We ran HSE06@PBE on diamond cubic Si (Fd-3m) and found that its calculated E$_{gap}$ is 1.2 eV. As measured, it has a band gap of 1.12 eV (cubic, 298 K).
When orthorhombic ordered Ca0.5Ba0.5HfO3 (Amm2, #38) is calculated with PBE0@PBE, the calculated E$_{gap}$ is 6.3 eV.
When LiAg3 (Pm-3m) is calculated with rev-vdW-DF2, the calculated E$_{gap}$ is 0.0 eV.
When the cubic CoSe$_2$(0 0 1) surface (5.8 Å film) is calculated with DFT (PBEsol), the calculated E$_{gap}$ is 0.2 eV. As measured, bulk CoSe2 (Pa-3) has a band gap of 0 eV (a metal, no gap).
When the Ga$_2$In$_3$As$_4$Sb(1 0 0) surface (Imm2) (8.5 Å film) is calculated with PBE+D3(BJ), the calculated E$_{gap}$ is 0.8 eV.
We ran DFT (PBEsol) on monoclinic NbAlO$_4$ and found that its calculated E$_{gap}$ is 3.6 eV.
When the ordered Hf$_{0.5}$Ti$_{0.5}$Si(1 0 0) surface (Pmn2$_1$) (3.7 Å film) is calculated with optB88-vdW, the calculated E$_{gap}$ is 0.0 eV.
We ran DFT-LDA on the GeSnSSe(11$\bar{2}$0) surface (R3m) (6.0 Å film) and found that its calculated E$_{gap}$ is 0.9 eV.
When a two-dimensional crystal of orthorhombic CrI$_2$ (2 layers) is calculated with PBE+D3(BJ) (remark: doubtful: the gap is so narrow that the bands may be crossed or inverted), the calculated E$_{gap}$ is 0.1 eV.
We ran DFT (PBE) on the Al$_3$CuHf$_2$(0 1 0) surface (Cm) (8.6 Å film) and found that its calculated E$_{gap}$ is 0.0 eV.
We ran DFT (PBE) on the L11 CuNi(11$\bar{2}$0) surface (7.4 Å film) and found that its calculated E$_{gap}$ is 0.0 eV.
We ran r2SCAN+rVV10 on a two-dimensional crystal of Sn$_2$Zr$_2$SSe$_7$ (Cm) (1 layer) and found that its calculated E$_{gap}$ is 0.0 eV.
When the (0001) surface of Ni2In3 (P-3m1) (21.1 Å film) is calculated with DFT (PBEsol), the calculated E$_{gap}$ is 0.0 eV.
When the Li$_2$GeO$_3$(1 1 0) surface (Cmc2$_1$) (9.5 Å film) is calculated with HSE06@PBE, the calculated E$_{gap}$ is 5.3 eV. Experimentally, bulk Li2GeO3 (Cmc21) has an optical gap of 6.0 eV.
When the (11-20) surface of Pb5S3SeTe (R3m) (6.4 Å film) is calculated with HSEsol, the calculated E$_{gap}$ is 1.0 eV.
When SnMg$_2$SiN$_4$ (I$\bar{4}$) is calculated with WC, the calculated E$_{gap}$ is 2.1 eV.
We ran PBE0@PBE on Sn$_2$NBr (Pmn2$_1$) and found that its calculated E$_{gap}$ is 1.2 eV.
We ran HSE06 hybrid DFT on the (110) surface of KRbAu2 (Fm-3m) (5.8 Å film) and found that its calculated E$_{gap}$ is 1.3 eV.
When Na6O2ClI (P4/mmm) is calculated with PBE0@PBE, the calculated E$_{gap}$ is 4.2 eV.
When the LiP$_5$(1 0 0) surface (Pna2$_1$) (5.3 Å film) is calculated with DFT (PBE), the calculated E$_{gap}$ is 0.7 eV.
When VMoCo4 (C2/m) is calculated with PBE+D2, the calculated E$_{gap}$ is 0.0 eV.
We ran r2SCAN meta-GGA on the MoTi$_5$N$_6$(1 0 0) surface (C2/m) (4.5 Å film) and found that its calculated E$_{gap}$ is 0.0 eV.
We ran HSE06 hybrid DFT on the AlYN$_2$(11$\bar{2}$0) surface (R$\bar{3}$m) (4.8 Å film) and found that its calculated E$_{gap}$ is 1.2 eV.
When Bi$_4$Hg$_2$Sr$_3$Ba (Cm) is calculated with PBE+D3, the calculated E$_{gap}$ is 0.0 eV.
When the HfSiTe$_4$(1 1 0) surface (Cmc2$_1$) (7.6 Å film) is calculated with LAK, the calculated E$_{gap}$ is 0.6 eV.
We ran HSE06@PBE on ordered GaP$_{0.5}$As$_{0.5}$ (Cm) and found that its calculated E$_{gap}$ is 1.7 eV. Measurements on GaP0.5As0.5 (alloy, F-43m) find a band gap of 2.0 eV (300 K).
We ran r2SCAN meta-GGA on the orthorhombic FeB$_4$(0 1 0) surface (10.5 Å film) and found that its calculated E$_{gap}$ is 0.0 eV. Experiment gives bulk FeB4 (Pnnm) a band gap of 0 eV (a metal, no gap).
We ran revTPSS on the tetragonal γ-AlLiO$_2$(0 0 1) surface (7.8 Å film) and found that its calculated E$_{gap}$ is 4.0 eV.
When the wurtzite GaSb(11$\bar{2}$0) surface (6.5 Å film) is calculated with HSE06@PBE, the calculated E$_{gap}$ is 1.0 eV. In experiments on GaSb (P63mc), the band gap is 0.84 eV (nanostructure, monochromated valence EELS onset).
When the SnZnCo$_2$(1 1 0) surface (P4/mmm) (4.3 Å film) is calculated with DFT (PBEsol), the calculated E$_{gap}$ is 0.0 eV.
When ordered Sn$_{0.5}$Ge$_{0.5}$O$_2$ (I$\bar{4}$m2) is calculated with HSE06@PBE, the calculated E$_{gap}$ is 3.0 eV.
We ran HSE06 hybrid DFT on Pb2SnSe3 (Immm) and found that its calculated E$_{gap}$ is 0.3 eV. Experiment gives Pb2SnSe3 (alloy, Fm-3m) a band gap of 0.1 eV (film, doped, 2 K, infrared Landau-level magneto-spectroscopy).